## α-Ti (P63/mmc), -1.5% biaxial strain in the (0001) plane
MEAM (force field) results
atomic volume: 17 Å^3/atom
observed: unstrained Ti (P63/mmc): volume = 17.66 Å³/atom (diffraction)

## cubic AlMoWTa (F4̄3m)
DFT-PBEsol results
DOS near EF (about ±0.2 eV): 1.051 states/eV per atom
Fermi-surface average of vF: 3.618 10⁵ m/s
isotropic shear modulus μ (Hill approximation): 39.87 GPa
Hill Young's modulus EH: 113.0 GPa
elastic stiffness c11: 234.2 GPa
elastic stiffness c12: 220.9 GPa

## berndtite (SnS₂) (P3̄m1), +1.5% (0001) biaxial strain, out-of-plane dimension fixed
r2SCAN+rVV10 results
remark: doubtful
hole eff. mass (directional harmonic avg.): 0.581 m_0

## NaCl-type LiH
PET-OMAD-S (machine-learned potential) results
remark: without LO-TO splitting
ω_max(Γ): 541 cm⁻¹
observed: highest zone-centre phonon = 592 cm⁻¹ (zone-centre TO phonon)

## tetragonal MgK₂F₄ (I4/mmm)
optB88-vdW results
E_form: -3.6 eV atom⁻¹

## layered CoLiO₂ (R3̄m), -3% isotropic strain within the (101̄0) plane
WC results
E_strain: 15.01 meV atom⁻¹
average in-plane normal stress (+ tensile, − compressive): -10.65 GPa

## trigonal Zr₂TaC₂N (P3m1)
DFT-r2SCAN results
DOS near EF (about ±0.2 eV): 0.277 states/eV per atom
isotropic shear modulus μ (Hill approximation): 178.9 GPa
Hill Young's modulus EH: 438.0 GPa
elastic stiffness c11: 496.2 GPa
elastic stiffness c12: 138.6 GPa
elastic stiffness c13: 159.1 GPa

## cubic ZnMgK₂F₆ (Fm3̄m)
DFT-PBEsol results
atomic volume: 13 Å^3/atom

## L21 AlCu₂Ti
DFT-PBEsol results
remark: without LO-TO splitting
ω_max(Γ): 293 cm⁻¹

## tetragonal Ni₂YB₂C (I4/mmm)
DFT-PBEsol results
a: 3.506 Å
unit-cell edge length c: 10.31 Å
density: 6.290 g/cm3
nearest-neighbor distance averaged over all atoms: 1.847 Å
observed: a = 3.526 Å (298 K)

## rock-salt SrS (Fm-3m)
DFT-r2SCAN results
atomic volume: 28 Å^3/atom
observed: volume = 27.26 Å³/atom (diffraction)

## trigonal Li₂MgO₂ (P3̄m1)
PBE+D3(BJ) results
bulk modulus B0: 118 GPa